Calculated properties

ZrTiO4 [I-4m2], -3% biaxial strain in the (001) plane, other dimensions held / DFT-PBE (remark: without LO-TO splitting) / maximum zone-center phonon frequency (no LO-TO splitting): 734 cm-1; vs lab value: unstrained ZrTiO4 (alloy, Pbcn): highest zone-centre phonon 799 cm⁻¹ (Raman spectroscopy)
GeSi₃ [P3m1], (0001) biaxial strain, ε = +1.2% / DFT-PBE (remark: without LO-TO splitting) / maximum zone-center phonon frequency (no LO-TO splitting): 471 cm-1; vs lab value: Si0.75Ge0.25 (diamond-type random alloy, Fd-3m): highest zone-centre phonon 502 cm⁻¹ (film, 300 K, Raman scattering)
Ca₆PSbCl₆ [P4/mmm], lattice fixed to that of Ca₆PAsCl₆ / DFT-PBE (remark: without LO-TO splitting) / maximum zone-center phonon frequency (no LO-TO splitting): 324 cm-1
C, sheet / DFT-PBE (remark: without LO-TO splitting) / maximum zone-center phonon frequency (no LO-TO splitting): 1570 cm-1
Ba₃TaZr₂O₉ [P4/mmm] / SevenNet-0 (machine-learned potential) (remark: without LO-TO splitting) / maximum zone-center phonon frequency (no LO-TO splitting): 580 cm-1
AgAu₂N [P4/mmm], (001) biaxial strain, ε = +1% / PET-OMat-S (machine-learned potential) (remark: without LO-TO splitting) / maximum zone-center phonon frequency (no LO-TO splitting): 439 cm-1
Ge₃Si [P6̄m2], +3% strain along [0001], no Poisson relaxation / GFN1-xTB (tight binding) (remark: without LO-TO splitting) / maximum zone-center phonon frequency (no LO-TO splitting): 313 cm-1
CsBr₂F [P4/mmm] / WC (remark: without LO-TO splitting) / maximum zone-center phonon frequency (no LO-TO splitting): 271 cm-1
WTe₂ (tungsten telluride), two-dimensional (2D) nanosheet / DFT-PBE (remark: without LO-TO splitting) / maximum zone-center phonon frequency (no LO-TO splitting): 236 cm-1
Ta₂O₅ (tantala) [Cmmm], pressure: 7.5 GPa / DFT-PBE (remark: without LO-TO splitting) / maximum zone-center phonon frequency (no LO-TO splitting): 893 cm-1
Li₂CdSiS₄ [I4̄], -3% strain along [001], no Poisson relaxation / DFT-PBE (remark: without LO-TO splitting) / maximum zone-center phonon frequency (no LO-TO splitting): 501 cm-1
cuprite-type silver(I) oxide, (001) biaxial strain, ε = -0.5% / DFT-PBEsol (remark: without LO-TO splitting) / maximum zone-center phonon frequency (no LO-TO splitting): 570 cm-1; vs lab value: unstrained Ag2O (Pn-3m): highest zone-centre phonon 540 cm⁻¹ (powder, 300 K, far-infrared absorption)
ScAlN₂ [P4/mmm] / DFT (LDA) (remark: without LO-TO splitting) / maximum zone-center phonon frequency (no LO-TO splitting): 654 cm-1
ZrTaCl₆ [Fm3̄m] / DFT-PBE (remark: without LO-TO splitting) / maximum zone-center phonon frequency (no LO-TO splitting): 386 cm-1
VAl2Ge [P4/mmm] / SevenNet-l3i5 (machine-learned potential) (remark: without LO-TO splitting) / maximum zone-center phonon frequency (no LO-TO splitting): 305 cm-1
Ga2NP [P-4m2] / DFT (r2SCAN) (remark: without LO-TO splitting) / maximum zone-center phonon frequency (no LO-TO splitting): 505 cm-1
LiCdBi [F4̄3m] / DFT (r2SCAN) (remark: without LO-TO splitting) / maximum zone-center phonon frequency (no LO-TO splitting): 220 cm-1
CaZnO₂ [Cmmm] / DFT (LDA) (remark: without LO-TO splitting) / maximum zone-center phonon frequency (no LO-TO splitting): 587 cm-1
BiTe [Fm-3m] / GFN1-xTB (tight binding) (remark: without LO-TO splitting) / maximum zone-center phonon frequency (no LO-TO splitting): 159 cm-1; vs lab value: BiTe (P-3m1): highest zone-centre phonon 128 cm⁻¹ (film, Raman at room temperature)
MgZnIn₄O₈ [F4̄3m] / SevenNet-0 (machine-learned potential) (remark: without LO-TO splitting) / maximum zone-center phonon frequency (no LO-TO splitting): 560 cm-1
BAs (boron arsenide), two-dimensional (2D) nanosheet / PET-OMat-S+D3(BJ) (machine-learned potential) (remark: without LO-TO splitting) / maximum zone-center phonon frequency (no LO-TO splitting): 817 cm-1
CoFe2Ni [Cmmm] / EAM (force field) (remark: without LO-TO splitting) / maximum zone-center phonon frequency (no LO-TO splitting): 297 cm-1
AlN (aluminum nitride) [F4̄3m], +1.6% biaxial strain in (110), no Poisson relaxation / DFT-PBE (remark: without LO-TO splitting) / maximum zone-center phonon frequency (no LO-TO splitting): 614 cm-1; vs lab value: AlN (F-43m): highest zone-centre phonon 646 cm⁻¹ (film, infrared spectroscopic ellipsometry)
Zr₃Sn [Fm3̄m] / DFT-PBEsol (remark: without LO-TO splitting) / maximum zone-center phonon frequency (no LO-TO splitting): 184 cm-1
ZrO₂ (zirconium dioxide) [P4₂/nmc], pressure: 5 GPa / DFT (r2SCAN) (remark: without LO-TO splitting) / maximum zone-center phonon frequency (no LO-TO splitting): 672 cm-1; vs lab value: ZrO2 (tetragonal, P42/nmc) at ambient pressure: highest zone-centre phonon 648 cm⁻¹ (powder, Raman spectroscopy)
GaB2As3 [Imm2], -0.5% biaxial strain in the (001) plane / PET-OMat-S (machine-learned potential) (remark: without LO-TO splitting) / maximum zone-center phonon frequency (no LO-TO splitting): 624 cm-1
WTiO₄ [Cmmm] / MACE-MPA-0 (machine-learned potential) (remark: doubtful: it relaxed to a cell whose proportions differ from the given one's by over 8%; without LO-TO splitting) / maximum zone-center phonon frequency (no LO-TO splitting): 666 cm-1
cubic STO, (001) biaxial strain, ε = +1% / DFT-PBEsol (remark: without LO-TO splitting) / maximum zone-center phonon frequency (no LO-TO splitting): 534 cm-1; vs lab value: unstrained SrTiO3 (cubic perovskite, Pm-3m): highest zone-centre phonon 546 cm⁻¹ (earlier experimental reports)
CdO (cadmium(II) oxide), two-dimensional (2D) nanosheet, lattice fixed to that of SnO / DFT-PBEsol (remark: without LO-TO splitting) / maximum zone-center phonon frequency (no LO-TO splitting): 394 cm-1
Ge2Si [Imm2], at 8 GPa / GFN1-xTB (tight binding) (remark: without LO-TO splitting) / maximum zone-center phonon frequency (no LO-TO splitting): 382 cm-1
ZnIn [P6̄m2], lattice fixed to that of CdIn / DFT-PBE (remark: without LO-TO splitting) / maximum zone-center phonon frequency (no LO-TO splitting): 74 cm-1
Al₂PAs [R3m], uniaxial strain ∥ [112̄0]: +1.5% / DFT-PBE (remark: without LO-TO splitting) / maximum zone-center phonon frequency (no LO-TO splitting): 407 cm-1